Computed values

SevenNet-l3i5 (machine-learned potential) gives HfGeO<sub>4</sub> (No. 65) ((001) biaxial strain, ε = +1.5%) (remark: without LO-TO splitting) a top optical phonon of 728 cm⁻¹.

DFT (r2SCAN) gives MgGeN2 (R3m) (+1.5% biaxial strain in the (0001) plane, other dimensions held) (remark: without LO-TO splitting) a top optical phonon of 819 cm⁻¹.

PET-OMat-S (machine-learned potential) gives Pt<sub>2</sub>GeSi (No. 11) (remark: without LO-TO splitting) a top optical phonon of 375 cm⁻¹.

DFT-PBEsol gives Al<sub>3</sub>PAsSb (No. 156) (remark: without LO-TO splitting) a top optical phonon of 425 cm⁻¹.

DFT-PBEsol gives vacancy-ordered double perovskite Cs<sub>2</sub>SnCl<sub>6</sub> ((001) biaxial strain, ε = +1%) (remark: without LO-TO splitting) a top optical phonon of 283 cm⁻¹. As measured, unstrained Cs2SnCl6 (vacancy-ordered double perovskite, Fm-3m) has a highest zone-centre phonon of 308 cm⁻¹ (powder, Raman spectroscopy).

DFT-PBEsol predicts that Ta<sub>4</sub>NbC<sub>5</sub> (No. 187) (remark: without LO-TO splitting) has a top optical phonon of 684 cm⁻¹.

GFN1-xTB (tight binding) predicts that Si<sub>2</sub>CGe (No. 115) ((001) biaxial strain, ε = +1%) (remark: without LO-TO splitting) has a top optical phonon of 479 cm⁻¹.

SevenNet-0 (machine-learned potential) gives HfWTi<sub>2</sub>O<sub>8</sub> (No. 6) (remark: without LO-TO splitting) a top optical phonon of 689 cm⁻¹.

AM05 predicts that tetragonal rutile SnO<sub>2</sub> (+2% biaxial strain in (110), no Poisson relaxation) (remark: without LO-TO splitting) has a top optical phonon of 701 cm⁻¹. In experiments on unstrained SnO2 (P42/mnm), the highest zone-centre phonon is 781 cm⁻¹ (Raman).

CHGNet 0.3.0 (machine-learned potential) gives RbAu (Pm-3m) (remark: without LO-TO splitting) a top optical phonon of 51 cm⁻¹.

SevenNet-l3i5 (machine-learned potential) predicts that CaLaRu<sub>2</sub>O<sub>6</sub> (No. 225) (remark: without LO-TO splitting) has a top optical phonon of 666 cm⁻¹.

DFT-PBE gives InGaSb<sub>2</sub> (No. 156) (under uniaxial strain of -1.5% in the [1-100] direction) (remark: without LO-TO splitting) a top optical phonon of 196 cm⁻¹.